First-principles data

[PBE0] indium(III) nitride, +2% biaxial strain in the (0001) plane (remark: doubtful: the step to a band edge, which was taken from another method's bands, may not hold here): calculated band gap E_g = 1.25 eV [observed: unstrained InN (wurtzite, P63mc): band gap = 0.7 eV (298 K, approximate)]
[GGA-PBE] boron orthophosphate in P3121, at 15 GPa: calculated band gap E_g = 7.73 eV
[revPBE] KAuRe2O8 in I-4: calculated band gap E_g = 1.40 eV
[HSE06@PBE] cubic ZrO2 in Fm-3m, at 2 GPa: calculated band gap E_g = 5.36 eV [observed: ZrO2 (cubic fluorite, Fm-3m) at ambient pressure: band gap = 5.8 eV (indirect)]
[DFT-LDA] BaPbO3 in Imma: calculated band gap E_g = 0.32 eV
[GGA-PBE] Zn5Sn in R32, at 15 GPa: calculated band gap E_g = 0.00 eV
[HSE03] Zn5Se2Te3 in C2/m: calculated band gap E_g = 0.00 eV
[HSE] Al2GaN2As in P3m1: calculated band gap E_g = 0.00 eV
[PBE0@PBE] stannous oxide in Pmn21, +1% uniaxial strain along [001]: calculated band gap E_g = 2.65 eV [observed: unstrained SnO (P4/nmm): band gap = 0.7 eV]
[GGA-PBE] cubic PbHfO3 in Pm-3m, started as Pm-3m: calculated band gap E_g = 2.39 eV [observed: PbHfO3 (perovskite, Pbam): band gap = 3.4 eV (optical measurement)]
[mBJ] CaMgNH in I-4m2: calculated band gap E_g = 2.38 eV
[PBE0@PBE] BaSeO4 in F-43m, on the lattice of BaSO4: calculated band gap E_g = 6.30 eV